Benchmark for scheelite HoCrO4

Volume. Calculations give 11.52 Å³/atom with DFT-r2SCAN and 11.52 Å³/atom with r²SCAN+U. Experiment gives 11.74 Å³/atom (diffraction).